Simulation summary

At the HSE06 level, CuCrS2 (space group P3m1) shows a theoretical least direct gap of 1.91 eV. In the lab, CuCrS2 (R3m) shows a smallest direct gap of 1.21 eV (nanostructure, UV-vis-NIR absorption).
According to r2SCAN+U, Na$_{3}$CoN$_{6}$O$_{12}$ (space group R$\bar{3}$, rhombohedral) has a theoretical least direct gap of 2.97 eV.
At the r2SCAN+rVV10 level, C9H10F6O5 (space group P21) shows a theoretical least direct gap of 5.31 eV.
According to HSE06, C$_{12}$H$_{7}$Cl$_{2}$NO$_{6}$ (space group Pc, monoclinic) has a theoretical least direct gap of 2.27 eV and a theoretical band gap with spin-orbit coupling of 2.27 eV.
At the HSE06 level, BaGa2Si2O8 (space group C2/c) shows a theoretical least direct gap of 6.01 eV and a theoretical band gap with spin-orbit coupling of 6.00 eV.
According to HSE06, PtAg$_{2}$F$_{8}$ (space group C2/m, monoclinic) has a theoretical least direct gap of 2.18 eV and a theoretical band gap with spin-orbit coupling of 1.90 eV.
According to HSE06, UAgSr$_{2}$S$_{5}$ (space group Cmc2$_{1}$, orthorhombic) has a theoretical least direct gap of 1.48 eV.
At the r2SCAN+rVV10 level, Cs2AgBr3 (space group Pnma) shows a theoretical least direct gap of 3.26 eV.
At the HSE06 level, CuP2Se (space group Pbca) shows a theoretical least direct gap of 1.54 eV and a theoretical band gap with spin-orbit coupling of 1.46 eV.
At the HSE06 level, MnRb$_{2}$F$_{4}$ (space group I4/mmm, tetragonal) shows a theoretical least direct gap of 5.03 eV.
At the HSE06 level, CmNbO$_{4}$ (space group P2/c, monoclinic) shows a theoretical least direct gap of 4.81 eV and a theoretical band gap with spin-orbit coupling of 4.17 eV.
At the HSE06 level, Ag$_{3}$OF$_{2}$ (space group Pnma, orthorhombic) shows a theoretical least direct gap of 0.60 eV.
At the HSE06 level, FeRb$_{3}$S$_{3}$ (space group P2$_{1}$/c, monoclinic) shows a theoretical least direct gap of 2.89 eV.
At the HSE06 level, PaSc$_{2}$Na$_{2}$S$_{6}$ (space group C2/m, monoclinic) shows a theoretical least direct gap of 1.62 eV.
At the HSE06 level, In$_{2}$TlKCl$_{8}$ (space group I$\bar{4}$, tetragonal) shows a theoretical least direct gap of 4.71 eV, a theoretical band gap with spin-orbit coupling of 4.53 eV and a theoretical least direct gap with spin-orbit coupling of 4.62 eV.
At the HSE06 level, Pa$_{2}$KCs$_{2}$O$_{7}$ (space group I4/mmm, tetragonal) shows a theoretical least direct gap of 0.42 eV.